Compound, Space group, System, Method, Remark, Result, measured
rhombohedral Ti3Mo3Co7, R3m, "+1.5% biaxial strain in the (11-20) plane, other dimensions held", PET-OMAD-S (machine-learned potential), -, "energy relative to the unstrained cell 8.582 meV/atom; mean in-plane stress, positive in tension 7.243 GPa", -
monoclinic CoNiGeSi, Pm, +2% biaxial strain in the (001) plane, DFT (PBE), -, "density of states within about 0.4 eV of the Fermi level 0.395 states/eV per atom; energy relative to the unstrained cell 8.487 meV/atom; mean in-plane stress, positive in tension 4.915 GPa", -
tetragonal LiAgIn2Se4, I-4, -, DFT (PBEsol), -, formation energy -0.60 eV/atom, -
monoclinic Li3Co2VO6, C2/m, -1% uniaxial strain along [010], DFT (PBEsol), -, lattice constant a 14.77 Å; lattice constant b 2.803 Å; lattice constant c 4.991 Å; density 4.866 g/cm³; mean distance to the nearest neighbour 1.964 Å; shortest distance from V to its first shell of neighbours 1.973 Å, -
orthorhombic La3TaO7, Cmmm, +1% biaxial strain in the (001) plane, DFT (PBE), -, volume 15.8 Å³/atom, -
rhombohedral ZrTaCSi, R3m, -, DFT (PBE), -, density of states within about 0.2 eV of the Fermi level 0.640 states/eV per atom; mean Fermi velocity 4.072 10⁵ m/s, -
CuAu-ordered In0.5Ga0.5Sb, -, -1.6% uniaxial strain along [100], DFT (PBEsol), without LO-TO splitting, highest zone-center phonon 207 cm-1, -
monoclinic MoCrBi4, C2, -, PET-OMat-S (machine-learned potential), -, shear modulus (Hill average) 21.94 GPa; Young's modulus (Hill average) 58.19 GPa; Poisson's ratio (Hill average) 0.326; longitudinal speed of sound in a polycrystal 2.895 km/s; transverse speed of sound in a polycrystal 1.470 km/s; elastic Debye temperature 163.8 K, -
TiO2-II, -, -1% biaxial strain in the (001) plane, Buckingham (force field), -, volume 9.9 Å³/atom, unstrained TiO2 (P42/mnm): volume 10.41 Å³/atom (diffraction)
tetragonal WSiO4, I-4m2, -, r2SCAN meta-GGA, doubtful: it includes the strain energy of another functional's geometry, formation energy -2.11 eV/atom, -
orthorhombic LiMnO2, Fddd, -1.5% biaxial strain in the (001) plane, DFT (PBEsol), doubtful, electron effective mass 1.73 m_e, -
trigonal W2MoReSe8, P3m1, at 8 GPa, PBE+D3(BJ), -, magnetic moment 0.00 μB/atom, -
hexagonal Ge3Sb4, P6_3/m, -, r2SCAN meta-GGA, -, lowest optical phonon at the zone centre (negative if imaginary) -77.82 cm⁻¹, -
monoclinic Co5Pd2, C2/m, -1.5% biaxial strain in the (100) plane, DFT (PBEsol), -, "density of states within about 0.2 eV of the Fermi level 1.033 states/eV per atom; spin polarisation near the Fermi level -68.88 %; largest spin moment on one atom 1.766 μB; mean in-plane stress, positive in tension -6.252 GPa", -
beta-GaSe, P63/mmc, -, DFT-LDA, -, computed smallest direct gap 0.753 eV, "smallest direct gap 1.97 eV (powder, diffuse reflectance)"
beta-Si3N4, P6_3/m, -, TPSS, -, computed band gap 4.52 eV, Si3N4 (amorphous): band gap 5.0 eV (298 K)